Calculated properties

α-gallium nitride, ε_biaxial = +0.75%, strain plane (0001); DFT-PBEsol; calculated maximum gap around the Fermi energy: 1.697 eV; calculated highest occupied to lowest unoccupied eigenvalue gap: 1.697 eV; vs experiment: unstrained GaN (wurtzite, P63mc): band gap = 3.51 eV (2 K)
niobium molybdenum selenide (NbMoSe4) (space group P-6m2), neutral Mo antisite on the Nb site (Mo_Nb), supercell size: 24 atoms, reference: pure elements; DFT-PBE (remark: doubtful: it includes the strain energy of another functional's geometry); formation energy E_f: 0.38 eV
hexagonal ReB2 (space group P63/mmc), (10-10) surface, 7.5 Å film; DFT-PBEsol; nearest-neighbor distance averaged over all atoms: 1.900 angstrom; slab thickness d between the centres of the outermost atoms: 5.560 angstrom; minimum nearest-neighbour distance: 1.721 angstrom
Ga5P3As2 (space group R3m), (11-20) surface, film 3.9 angstroms in thickness; DFT-PBEsol; ionization energy: 5.42 eV